With r2SCAN+U, we obtain for Ni2Cu2SrF12 (space group Pn-3) a net magnetic moment μ of 0.00 μ_B/atom. With r2SCAN+rVV10, we obtain for the (010) surface of InSn2Sb (space group Pmmn) a specific surface energy of 0.68 J m⁻². With PET-MAD, harmonic, on a structure that the potential relaxed and DFT didn't, we obtain for CaBa4Ge (space group P4/nmm) a lowest zone-center optical phonon frequency (MLIP, imaginary shown as negative) of 23 1/cm, an ω_max(Γ) (MLIP, no LO-TO splitting) of 212 1/cm, a phonon ω_min over cell-doubling q (ML potential, < 0 if imaginary) of 11 1/cm, a largest imaginary phonon frequency from a machine-learning potential (given as negative, 0 if none) of 0 1/cm, a MLIP maximum phonon frequency of 221 1/cm and an average phonon frequency from a machine-learning interatomic potential of 83 1/cm. With DFT (r2SCAN), we obtain for Cu2Rb3Br3Cl6 (space group R-3c) a mean atomic volume of 28.3 A^3/atom. With DFT (PBEsol), we obtain for TaCr2AlC2 (space group P63/mmc) a mean atomic volume of 11.2 A^3/atom. Calculations on Li2Mn9GeO12 (space group P3m1) with r2SCAN+U yield an E(trial's own order) − E(lowest order found, collinear or not) of 13.6 meV per magnetic atom, an energy gain of noncollinear order at fixed geometry of 17.3 meV per magnetic atom, a relative spin angle θ for the closest neighbors that are not collinear of 120 °, an E(lowest collinear) − E(noncollinear) of 13.2 meV per magnetic atom, a noncoplanar stabilization energy relative to the most stable coplanar or collinear spin configuration of 0.0 meV per magnetic atom and a stabilisation of the most favourable collinear or non-collinear magnetic structure with respect to FM of 157 meV per magnetic atom. Calculations on AlO4N (space group Pca21) with r2SCAN+rVV10 yield a mean atomic volume of 10.5 A^3/atom. With r2SCAN+rVV10, we obtain for Ge2SeS (space group P21/m) a density of 4.82 g cm⁻³, a signed distance to the hull of all other phases (positive above) of 46 meV atom⁻¹ and a crystal binding energy relative to isolated atoms of 3.69 eV/atom. With r2SCAN+rVV10, we obtain for AuGeSe3 (space group P-1) a density of 5.96 g cm⁻³, a signed distance to the hull of all other phases (positive above) of 26 meV atom⁻¹ and a crystal binding energy relative to isolated atoms of 3.39 eV/atom. With DFT (r2SCAN), we obtain for Ca3Sc (space group Pbcm) (remark: the magnetic order is undecided) a net magnetic moment μ of 0.16 μ_B/atom. Calculations on Mg2Au (space group Pnma) with DFT (r2SCAN) yield a mean atomic volume of 18.9 A^3/atom. Measurements on it find a volume of 19.01 Å³/atom (diffraction). Calculations on LiSi3BO8 (space group P-1) with DFT (r2SCAN) yield a density of 2.81 g cm⁻³, a signed distance to the hull of all other phases (positive above) of 22 meV atom⁻¹ and a crystal binding energy relative to isolated atoms of 6.26 eV/atom. With hybrid DFT (HSE06), we obtain for AlB2P3 (space group Imm2) a computed VBM–CBM gap of 1.16 eV. Calculations on Cr6SbSe5 (space group P-62m) with r2SCAN+rVV10 yield an E(lowest collinear) − E(noncollinear) of 0.0 meV per magnetic atom, an energy gain of noncollinear order at fixed geometry of 0.0 meV per magnetic atom, a noncoplanar stabilization energy relative to the most stable coplanar or collinear spin configuration of 0.0 meV per magnetic atom, an E(trial's own order) − E(lowest order found, collinear or not) of 0.0 meV per magnetic atom, a net magnetization per magnetic atom after relaxation of the spin directions of 3.83 μ_B and a magnetization allowing for noncollinear spins of 1.15 T. Calculations on CoLa4C3 (space group Pm-3m) with DFT (r2SCAN) yield a G-modulus of 27 GPa and a Young's modulus E of 74 GPa. Calculations on RuCu2O6 (space group P-1) with DFT (r2SCAN) yield a max. atomic moment of 0.99 μ_B, a spontaneous magnetization of 0.00 T and a magnitude of the spin polarisation of the Fermi-level density of states of 0.00 %. With DFT (r2SCAN), we obtain for Ga3Al2N5 (space group P21) a mean atomic volume of 11.0 A^3/atom. Calculations on the (001) surface of Tl4SnS4 (space group C2/m) with r2SCAN+rVV10 yield an ionization potential (IP) of 4.53 eV. With DFT (r2SCAN), we obtain for the B20 FeGe (210) surface an electron work function of 4.53 eV. Calculations on CuSe (space group R-3m) with r2SCAN+rVV10 (remark: the crystal is unstable) yield an energy released on O2 uptake of 3.16 eV per molecule. With DFT (r2SCAN), we obtain for RuScAg2O5 (space group P-1) a mean atomic volume of 13.6 A^3/atom. With DFT (r2SCAN), we obtain for the AuPd2Fe (111) surface (space group I4/mmm) a specific surface energy of 1.63 J m⁻². Calculations on SrAu4S3 (space group Pnma) with DFT (r2SCAN) yield a computed VBM–CBM gap of 0.00 eV. With DFT (r2SCAN), we obtain for Pd2FeSb2 (space group P-6m2) a density of 9.22 g cm⁻³, a signed distance to the hull of all other phases (positive above) of 202 meV atom⁻¹, a crystal binding energy relative to isolated atoms of 3.73 eV/atom and a density of states at the Fermi energy of 0.53 per eV per atom.